{"formula": "In6Ni3Eu", "sg": "Pmmn", "xc": "PBE+U", "net magnetic moment [μB per atom]": 0.71}
{"formula": "B1 ZnO", "case": "shear strain of +3% between the [110] and [001] directions", "xc": "CHGNet 0.3.0 (machine-learned potential)", "energy relative to the unstrained cell [meV/atom]": 1.878, "shear stress [GPa]": 1.980}
{"formula": "3R-MoS2", "sg": "R3m", "case": "(0001)-plane biaxial strain: -0.75%", "xc": "SevenNet-l3i5+D3(BJ) (machine-learned potential)", "energy relative to the unstrained cell [meV/atom]": 1.700, "mean in-plane stress, positive in tension [GPa]": -2.132}
{"formula": "6H-ZnS", "case": "uniaxial ε_[0001] = -4.5%, ε⊥ = 0", "xc": "PBE", "lowest optical phonon at the zone centre (negative if imaginary) [cm⁻¹]": 40.83, "mean electronic relative permittivity": 5.930, "lab value": "unstrained ZnS (zincblende, F-43m): electronic permittivity 5"}
{"formula": "GeSi4C5", "sg": "R3m", "xc": "rev-vdW-DF2", "volume [Å³ per atom]": 11.8}
{"formula": "Nb2AgNaO6", "sg": "R3", "xc": "GW (G0W0@PBE)", "calculated band gap [eV]": 3.48}
{"formula": "VTaO5", "sg": "Pmm2", "xc": "LDA", "volume [Å³ per atom]": 11.0, "lab value": "VTaO5 (Pnma): volume 16.19 Å³/atom (diffraction)"}
{"formula": "Al2AsSb", "sg": "P-4m2", "xc": "TPSS", "formation energy [eV per atom]": -0.28}
{"formula": "Ir3TiO8", "sg": "C2/m", "case": "under 2.5 GPa pressure", "xc": "vdW-DF", "volume [Å³ per atom]": 11.1}
{"formula": "Cr2SeTe", "sg": "Pmn21", "case": "+1.6% uniaxial strain along [100]", "xc": "MACE-MPA-0 (machine-learned potential)", "remark": "doubtful", "energy relative to the unstrained cell [meV/atom]": 0.942, "uniaxial stress, positive in tension [GPa]": 0.897}
{"formula": "PbRb2O3", "sg": "Cmcm", "case": "-0.8% uniaxial strain parallel to [100]", "xc": "PBEsol", "energy relative to the unstrained cell [meV/atom]": 0.288, "uniaxial stress, positive in tension [GPa]": -0.485}
{"formula": "Al3B5N8", "sg": "P3m1", "xc": "PBE+D3(BJ)", "volume [Å³ per atom]": 10.1}
{"formula": "La2ScTiO6", "sg": "P4/mmm", "xc": "MACE-MPA-0 (machine-learned potential)", "lowest optical phonon at the zone centre (negative if imaginary) [cm⁻¹]": -114.1}
{"formula": "ZnHg2Pd", "sg": "Pmm2", "case": "(001)-plane biaxial strain: -3%", "xc": "PBEsol", "lattice constant a [Å]": 2.993, "lattice constant b [Å]": 4.358, "lattice constant c [Å]": 5.274, "density [g/cm³]": 13.83, "mean distance to the nearest neighbour [Å]": 2.728, "shortest distance from Hg to its first shell of neighbours [Å]": 2.811}
{"formula": "SiGeO4", "sg": "P21/c", "xc": "PBE", "volume [Å³ per atom]": 8.9}
{"formula": "PtFe", "sg": "C2/m", "xc": "PET-OMat-S (machine-learned potential)", "volume [Å³ per atom]": 13.0, "lab value": "PtFe (P4/mmm): volume 13.70 Å³/atom (diffraction)"}
{"formula": "NbTiC2", "sg": "P4/mmm", "case": "under 3 GPa pressure", "xc": "LDA", "calculated band gap [eV]": 0.00}
{"formula": "Ge3Sb5", "sg": "P4mm", "xc": "PBE", "density [g/cm³]": 6.296, "mean distance to the nearest neighbour [Å]": 2.774, "lattice constant a [Å]": 5.837, "lattice constant c [Å]": 6.399, "mean distance from the Ge site to its 6 nearest neighbours [Å]": 3.015}
{"formula": "In3SbTe6", "case": "2D slab, using the Bi3SbTe6 cell parameters", "xc": "HSE06", "calculated band gap [eV]": 0.86}
{"formula": "ZrO2", "sg": "P42/nmc", "xc": "PBEsol", "density [g/cm³]": 6.150, "mean distance to the nearest neighbour [Å]": 2.074, "lattice constant a [Å]": 3.585, "lattice constant c [Å]": 5.178, "mean distance from the Zr site to its 4 nearest neighbours [Å]": 2.074, "lab value": "density 6.1 g/cm³ (tetragonal), a = 3.592, c = 5.179 Å (diffraction)"}
{"formula": "ZrHfCN", "sg": "P2/m", "case": "-1% uniaxial strain parallel to [001]", "xc": "MS2", "density of states within about 0.2 eV of the Fermi level [states/eV per atom]": 0.241}
{"formula": "ZrTiO4", "sg": "P21/m", "xc": "RPBE", "calculated band gap [eV]": 2.95, "lab value": "ZrTiO4 (alloy, Pbcn): band gap 3.65 eV (diffuse reflectance at room temperature)"}
{"formula": "ZnMn", "sg": "Pm-3m", "xc": "r2SCAN", "remark": "doubtful", "volume [Å³ per atom]": 14.4, "lab value": "volume 14.47 Å³/atom (diffraction)"}
{"formula": "SnGeSSe3", "sg": "P3m1", "xc": "PET-OMat-S+D3(BJ) (machine-learned potential)", "formation energy [eV per atom]": -0.29}